DFT-PBEsol predicts that a (112̄0) slab of Ba₃As [R3̄m, rhombohedral] (4.6-Å-thick slab) has an average DOS within approximately ±0.2 eV of the Fermi level of 1.816 states/eV per atom. PET-MAD-S 1.6 (machine-learned potential) predicts that CdCu₂SiSe₄ [Aem2, orthorhombic] has an average volume per atom of 22.9 Å³ per atom. DFT-HSE06 gives the (001) surface of TiNbSi4 [C2/m] (14.3 Å film) a computed VBM–CBM gap of 0.00 eV. MN15-L gives a neutral In_Mg center in AlInMg [I4mm, tetragonal] (27-atom supercell) an average DOS within approximately ±0.4 eV of the Fermi level of 0.440 states/eV per atom. HSE03 predicts that a (010) slab of IrRb₄O₄ [C2/m, monoclinic] (9.7-Å-thick slab) has an electron affinity (EA) of 2.55 eV. DFT-PBEsol gives the (100) surface of SrTiN2 [P4/nmm] (17.3 Å film) an E_vac − E_VBM of 3.49 eV. DFT-HSE06 predicts that a (100) slab of AuY₂Si₂ [P4/mbm, tetragonal] (10.2-Å-thick slab) (remark: doubtful: it includes the strain energy of another functional's geometry) has a specific surface energy of 1.37 J/m2. PET-OMAD-S (machine-learned potential) predicts that the (101) surface of Y2Ti2O5S2 [I4/mmm] (11.1 Å film) has a specific surface energy of 0.99 J/m2. r²SCAN+SOC gives a neutral V_La center in La₄Ba₂As₃N₂ [I4/mmm, tetragonal] (pure-element reservoirs, 33-atom supercell) (remark: doubtful: it includes the strain energy of another functional's geometry) a formation energy of 1.89 eV. r²SCAN+SOC gives a neutral Mg interstitial in Mg4ZnIn5 [P-1] (30-atom cell) (remark: doubtful: a label or description may not fit the structure that was computed) an average DOS within approximately ±0.4 eV of the Fermi level of 0.353 states/eV per atom. PET-OMat-S (machine-learned potential) gives As substituting for Te (next to 3 Sb) in GeSb2Se2Te2 [Cm] (1 in 12) (remark: doubtful: it includes the strain energy of another functional's geometry) an energy of substitution of 0.19 eV. TASK predicts that a neutral In_Au center (next to 1 Bi, 6 In and 1 Sn) in BiSnIn₂Au₂ [R3m, rhombohedral] (24-atom supercell) has an average DOS within approximately ±0.4 eV of the Fermi level of 0.368 states/eV per atom. r²SCAN+SOC predicts that ZnPb3Se4 [Pm-3m] has an average volume per atom of 27.0 Å³ per atom. rVV10 predicts that a neutral Hᵢ center in 2H-VSe₂ [P6₃/mmc, hexagonal] (24-atom host supercell, V-rich regime) has a formation energy of -0.01 eV. DFT-r2SCAN gives FeScO₃ [Pnma, orthorhombic] a largest local spin magnetic moment μ_spin of 4.051 μ_B. In experiments on FeScO3 (R3c), the ordered moment is 3.71 μB (for Fe, roughly, at 5 K). DFT-HSE06 gives NbTl₂CsTe₃Se [Cm, monoclinic] an average Te nearest-neighbor distance of 2.615 Å and an average Se nearest-neighbor distance of 2.364 Å. DFT-PBEsol gives Sn₄AuCo₂ [R3̄m, rhombohedral] a softest optical mode frequency at q = 0 (negative if unstable) of 75.35 cm^-1. DFT-r2SCAN gives a Zn_In center in InAu₂Ca [P6₃/mmc, hexagonal] (1 out of 8) a length of lattice vector a of 4.711 Å, a c lattice constant of 9.148 Å, an average bond length at the dopant site (6 nearest neighbors) of 2.731 Å and a relative change in volume per atom of -1.032 %. DFT-PBEsol predicts that a neutral V_W center in Cr₂WNb [P4/mmm, tetragonal] (32-atom supercell) has an average DOS within approximately ±0.4 eV of the Fermi level of 0.911 states/eV per atom. SevenNet-0 (machine-learned potential) gives a (101̄0) slab of Zr₂Hf [P6/mmm, hexagonal] (17.1-Å-thick slab) a specific surface energy of 1.45 J/m2. DFT-r2SCAN predicts that a (001) slab of Co₃FeGe [Cmcm, orthorhombic] (5.9-Å-thick slab) has a computed VBM–CBM gap of 0.00 eV. DFT-HSE06 predicts that Co₈BC₃ [C2/m, monoclinic] (remark: doubtful) has an average volume per atom of 9.3 Å³ per atom. DFT-PBEsol gives a neutral V_Se center (next to 1 Ti and 2 Zr) in a sheet of Ti₂ZrSe₆ (pure-element reservoirs, 27-atom supercell) a formation energy of 2.27 eV. rev-vdW-DF2 predicts that Rh₃Ir [I4/mmm, tetragonal] (remark: doubtful: it includes the strain energy of another functional's geometry) has a formation energy of 0.00 eV per atom. r²SCAN+D3(BJ)-ATM+SOC predicts that AuYSi [P6₃mc, hexagonal] (remark: doubtful) has a formation energy of -0.98 eV per atom. M06 predicts that Zn₂CdMgO₄ [I4̄2m, tetragonal] has a computed widest band gap in the vicinity of the Fermi level of 3.181 eV and a computed E_gap (HOMO-LUMO) of 3.181 eV. DFT-HSE06 gives a (100) slab of ordered W₀.₇₅Mo₀.₂₅C [Imm2, orthorhombic] (7.2-Å-thick slab) a computed VBM–CBM gap of 0.00 eV. DFT-HSE06 gives Hf2Nb2CN3 [P2/m] (remark: doubtful: it includes the strain energy of another functional's geometry) a formation energy of -1.24 eV per atom. HSE12s predicts that V5Cr [P63/mmc] has an average DOS within approximately ±0.4 eV of the Fermi level of 0.416 states/eV per atom. DFT-PBEsol gives Ni substituting for Zn (site 1 of 2) in MgZnSe2 [Cm] (under +0.8% of biaxial strain in the (10-10) plane ({211} on the underlying cubic axes), 1 in 8) a length of lattice vector a of 6.979 Å, a lattice parameter b of 4.112 Å, a c lattice constant of 13.75 Å, an average bond length at the dopant site (4 nearest neighbors) of 2.385 Å and a relative change in volume per atom of -0.501 %. rigid-ion Morse (force field) predicts that a (112̄0) slab of 3R-CuScO₂ (9.6-Å-thick slab) has a specific surface energy of 1.16 J/m2. TM predicts that In₁₅MgAu₈ [F4̄3m, cubic] (remark: doubtful) has an average DOS within approximately ±0.4 eV of the Fermi level of 0.316 states/eV per atom.